First-principles data

## Cs2BiBr5 [Pnma]
r2SCAN results
high-frequency dielectric constant ε_∞: 3.80

## potassium niobium tungsten oxide KNbWO₆ [P2, #3]
r2SCAN results
high-frequency dielectric constant ε_∞: 5.02
wavenumber of the softest optical phonon: 22 cm⁻¹
ω_max(Γ) with LO–TO splitting: 971 cm⁻¹
refractive index for light polarised along the slowest principal axis: 2.31
largest principal component of the Born dynamical charge on niobium: 9.59 e

## Cs₂TeS₂ [Cmc2₁, #36]
r2SCAN results
high-frequency dielectric constant ε_∞: 4.72

## RbInSe₂O₆ [P-3m1, #164]
HSE06 results
high-frequency dielectric constant ε_∞: 2.64
min ω_opt(Γ): -83 cm⁻¹
ω_max(Γ) with LO–TO splitting: 951 cm⁻¹

## wolframite-type magnesium molybdate
r2SCAN results
high-frequency dielectric constant ε_∞: 4.49
min ω_opt(Γ): 110 cm⁻¹
ω_max(Γ) with LO–TO splitting: 923 cm⁻¹

## lithium calcium germanate [Pmn2₁, #31]
r2SCAN results
high-frequency dielectric constant ε_∞: 3.01
min ω_opt(Γ): 105 cm⁻¹
ω_max(Γ) with LO–TO splitting: 851 cm⁻¹
mean wavenumber of the polar vibrational modes: 197 cm⁻¹

## metaboric acid [Cc, #9]
r2SCAN results
high-frequency dielectric constant ε_∞: 2.69
min ω_opt(Γ): 204 cm⁻¹
ω_max(Γ) with LO–TO splitting: 3336 cm⁻¹

## LuCl3 [Cmcm]
r2SCAN results
high-frequency dielectric constant ε_∞: 3.60

## Ga₃Ba₃SbSi₂O₁₄ [P321, #150]
r2SCAN results
high-frequency dielectric constant ε_∞: 3.21
min ω_opt(Γ): 80 cm⁻¹
ω_max(Γ) with LO–TO splitting: 1026 cm⁻¹
mean wavenumber of the polar vibrational modes: 130 cm⁻¹

## M-type LuTaO4 [C2/c]
r2SCAN results
high-frequency dielectric constant ε_∞: 4.41
min ω_opt(Γ): 103 cm⁻¹
ω_max(Γ) with LO–TO splitting: 832 cm⁻¹
mean wavenumber of the polar vibrational modes: 199 cm⁻¹
experiment: LuTaO4 (M'-type fergusonite, P2/a, P2/c): electronic permittivity = 4.18 (ceramic, 300 K, infrared reflectivity fit)

## NaCl-type copper(I) bromide
r2SCAN results
high-frequency dielectric constant ε_∞: 6.90
min ω_opt(Γ): 34 cm⁻¹
ω_max(Γ) with LO–TO splitting: 115 cm⁻¹
mean wavenumber of the polar vibrational modes: 34 cm⁻¹
experiment: CuBr (F-43m): electronic permittivity = 4.4 (optical dielectric constant)

## vanadium rhenium oxide VReO₆ [R3, #146]
r2SCAN results
high-frequency dielectric constant ε_∞: 5.97
wavenumber of the softest optical phonon: 95 cm⁻¹
ω_max(Γ) with LO–TO splitting: 1027 cm⁻¹
Reststrahlen band width (Re ε < 0) within 770–1250 cm⁻¹: 97 cm⁻¹

## lanthanum zinc gallium oxide LaZnGaO₄ [I-4, #82]
r2SCAN results
high-frequency dielectric constant ε_∞: 3.91
min ω_opt(Γ): 135 cm⁻¹
ω_max(Γ) with LO–TO splitting: 704 cm⁻¹
mean wavenumber of the polar vibrational modes: 174 cm⁻¹

## BiSmB₂O₆ [P-1, #2]
r2SCAN results
high-frequency dielectric constant ε_∞: 4.01
wavenumber of the softest optical phonon: 43 cm⁻¹
ω_max(Γ) with LO–TO splitting: 1162 cm⁻¹
Reststrahlen band width (Re ε < 0) within 770–1250 cm⁻¹: 10 cm⁻¹

## ScLi₄TeBr₅ [C2/m, #12]
r2SCAN results
high-frequency dielectric constant ε_∞: 4.18
wavenumber of the softest optical phonon: -70 cm⁻¹
ω_max(Γ) with LO–TO splitting: 346 cm⁻¹
refractive index for light polarised along the slowest principal axis: 2.26
largest principal component of the Born dynamical charge on scandium: 6.22 e

## lithium strontium germanate [I-42m, #121]
r2SCAN results
high-frequency dielectric constant ε_∞: 3.08
min ω_opt(Γ): 173 cm⁻¹
ω_max(Γ) with LO–TO splitting: 795 cm⁻¹
mean wavenumber of the polar vibrational modes: 251 cm⁻¹

## Sr(SCN)2 [C2/m]
r2SCAN results
high-frequency dielectric constant ε_∞: 3.09
min ω_opt(Γ): -11 cm⁻¹
ω_max(Γ) with LO–TO splitting: 2136 cm⁻¹

## La2MgTiO6 [P21/c]
r2SCAN results
high-frequency dielectric constant ε_∞: 5.07
wavenumber of the softest optical phonon: -82 cm⁻¹
ω_max(Γ) with LO–TO splitting: 749 cm⁻¹

## BaSr2Ti2O7 [I4/mmm]
r2SCAN results
high-frequency dielectric constant ε_∞: 5.01
min ω_opt(Γ): 21 cm⁻¹
ω_max(Γ) with LO–TO splitting: 690 cm⁻¹
ω_min of the polar optical modes: 21 cm⁻¹

## lithium bismuth selenide LiBiSe₂ [R-3m, #166]
PBEsol results
high-frequency dielectric constant ε_∞: 12.78
min ω_opt(Γ): 69 cm⁻¹
ω_max(Γ) with LO–TO splitting: 288 cm⁻¹
mean wavenumber of the polar vibrational modes: 75 cm⁻¹

## BiTl₂IBr₄ [Pnma, #62]
r2SCAN results
high-frequency dielectric constant ε_∞: 5.72

## niobium tetrachloride [C2/m, #12]
r2SCAN results
high-frequency dielectric constant ε_∞: 4.30

## ThCuNaTeS₂ [Cmcm, #63]
r2SCAN results
high-frequency dielectric constant ε_∞: 5.83
min ω_opt(Γ): 35 cm⁻¹
ω_max(Γ) with LO–TO splitting: 293 cm⁻¹

## CsCuZrS3 [Cmcm]
r2SCAN results
high-frequency dielectric constant ε_∞: 6.88
min ω_opt(Γ): 47 cm⁻¹
ω_max(Γ) with LO–TO splitting: 341 cm⁻¹
mean wavenumber of the polar vibrational modes: 77 cm⁻¹

## AlC₂N₃Te [Pmmn, #59]
r2SCAN results
high-frequency dielectric constant ε_∞: 4.19

## BiGaO3 [Cmcm]
HSE06 results
high-frequency dielectric constant ε_∞: 5.53
min ω_opt(Γ): -183 cm⁻¹
ω_max(Γ) with LO–TO splitting: 713 cm⁻¹

## potassium thallium bismuth chloride KTl₂BiCl₆ [R-3, #148]
r2SCAN results
high-frequency dielectric constant ε_∞: 3.31

## CuLuPbSe₂S [Pnma, #62]
r2SCAN results
high-frequency dielectric constant ε_∞: 9.75
min ω_opt(Γ): 15 cm⁻¹
ω_max(Γ) with LO–TO splitting: 287 cm⁻¹

## Tl4SrV2O8 [I41/a]
r2SCAN results
high-frequency dielectric constant ε_∞: 4.64

## potassium silver bromide K₃AgBr₄ [Pm-3m, #221]
r2SCAN results
high-frequency dielectric constant ε_∞: 3.09

## sodium lithium arsenide NaLi₂As [I-4m2, #119]
r2SCAN results
high-frequency dielectric constant ε_∞: 7.13
min ω_opt(Γ): 44 cm⁻¹
ω_max(Γ) with LO–TO splitting: 402 cm⁻¹
mean wavenumber of the polar vibrational modes: 56 cm⁻¹

## TiO₅C₂ [Imm2, #44]
r2SCAN results
high-frequency dielectric constant ε_∞: 3.34